r2SCAN+rVV10 gives Rb2ZrSnTe4 in C2/c a net magnetization of 0.0 μ_B/atom.
r2SCAN+D4 gives (NO$_2$)ClF$_4$ in I4/mcm an average volume per atom of 14 Å3/atom.
r2SCAN predicts that PtBe$_5$ in F$\bar{4}$3m has an average volume per atom of 9 Å3/atom.
PBEsol predicts that Li$_4$(BH$_4$)Cl$_3$ in Cc has a mass per unit volume of 1.48 g/cc.
HSE06 predicts that BaAgCu3Se3 in Cmcm has a theoretical VBM–CBM gap of 1.3 eV.
HSE06 predicts that H$_6$Si$_5$O$_2$F$_4$ in P1 has a theoretical min. direct gap of 5.10 eV.
PBEsol with the coupling to phonons gives RaPdHgIn$_2$ in I4mm a Sommerfeld constant γ of 13.47 mJ/(mol K²).
PBEsol predicts that Li$_5$Sc$_6$Mg$_2$Al$_5$ in P4/mmm has an enthalpy of formation of -0.3 eV per atom.
r2SCAN+rVV10 predicts that Cs$_3$Sn$_2$Br$_7$ in I4/mmm has an average volume per atom of 40 Å3/atom.
r2SCAN predicts that tetragonal ZrOS in P4/nmm has a mass per unit volume of 5.59 g/cc, an energy above the convex hull of competing phases of 29 meV per atom and a cohesive energy per atom of 6.60 eV per atom. When ZrOS (phase not stated) is measured, the density is 4.87 g/cm³.
r2SCAN predicts that SrPdH$_2$ in P4/mmm has an enthalpy of formation of -0.6 eV per atom.
HSE06 predicts that CsGaS3 in Cc has a theoretical VBM–CBM gap of 3.6 eV. In experiments on CsGaS3 (P21/c), the band gap is 2.78 eV (powder, optical absorption edge).
rev-vdW-DF2 predicts that Bi2TeBr in R-3m has an average volume per atom of 35 Å3/atom.
r2SCAN predicts that KYSi in P4/nmm has an enthalpy of formation of -0.4 eV per atom.
r2SCAN predicts that Zr$_2$O in P$\bar{3}$m1 has an enthalpy of formation of -1.9 eV per atom.
r2SCAN+rVV10 gives trigonal cesium bismuth bromide an electron DOS mass of 0.43 m_e, a m*$_e$ along the lightest axis of 0.34 m_e, a largest principal value of the conduction-band effective mass tensor of 0.74 m_e, a CB to CB+1 separation ΔE at the CBM k-point of 0.79 eV, a m*$_{DOS}$,h of 3.32 m_e and an effective hole mass m$_h$* along the direction of smallest mass of 0.64 m_e.